crystal, symmetry, functional, remark, heat of formation [eV/atom], measured
AgPt5, P4/mmm, vdW-DF-C09, -, 0.0, -
N8Ti3Y5, R-3m, PET-MAD-S 1.6 (machine-learned potential), -, -1.9, -
CuSnSr, P63/mmc, PET-OMAD-S (machine-learned potential), -, -0.4, -
Ag2GeMgTe4, I-42m, PET-OMat-S (machine-learned potential), -, -0.3, -
MoSe7TeW3, P3m1, rVV10, -, -0.4, -
CGe4Si7, P3m1, HSE06, -, 0.2, -
HfS7SeSn3, R3m, HSE06, -, -0.7, -
BaZrN2, R-3m, LDA, -, -1.8, -
ClHN2Pb4, R-3m, LDA, doubtful: it includes the strain energy of another functional's geometry, 0.1, -
Al5CoNi4, P4/mmm, RPA@r2SCAN, -, -0.6, -
I5In4Tl, R-3m, PET-OMat-S (machine-learned potential), -, -0.6, -
HfY2Zn12Zr, P-6m2, PBEsol, -, -0.3, -
W2RuPt9, P4/mmm, r2SCAN, -, 0.0, -
NbNiPt, Pma2, HSE06, doubtful: it includes the strain energy of another functional's geometry, -0.4, -
Mn3Se4Tl2, Fmmm, r2SCAN, not the ground state; doubtful: it includes the strain energy of another functional's geometry, -0.4, -
Ti2IrGe2, P4/mbm, PBEsol, -, -0.7, -
Ga2La4O, I4/mmm, HSE06, -, -1.2, -
O4PbSnSr, Cmcm, r2SCAN, -, -2.1, -
CuN2Ni7, P4/mmm, r2SCAN, doubtful, 0.0, -
Br3CsNi, P63/mmc, WC, doubtful: it includes the strain energy of another functional's geometry, -1.2, -
MgCd2HgSTe3, Pm, PET-OMat-S (machine-learned potential), -, -0.5, -
CsCl-type RuTi, -, r2SCAN-L, -, -0.8, formation enthalpy = -154 kJ/mol (calorimetry)
CeIn3Y2, P4/mmm, HSE06, doubtful: it includes the strain energy of another functional's geometry, -0.7, -
Cu8Ti3, C2/m, PBEsol, -, -0.1, -
IrNi2PtW2, P4mm, WC, doubtful: it includes the strain energy of another functional's geometry, 0.0, -
MnNi2Pt, P4/mmm, SevenNet-l3i5 (machine-learned potential), -, -0.2, -
CuPt5Si, P4/mmm, r2SCAN, -, -0.4, -
CP2Sc4, I4/mmm, PBEsol, -, -1.0, -
GeSc4SiTe2, P2/m, r2SCAN-L, -, -1.1, -
AgRhSnTi, F-43m, RPA@r2SCAN, -, -0.4, -
chalcopyrite BeCN2, I-42d, RPA@r2SCAN, -, -0.4, -
CdCs4Sn2Zn, C2/m, SG4, -, -0.2, -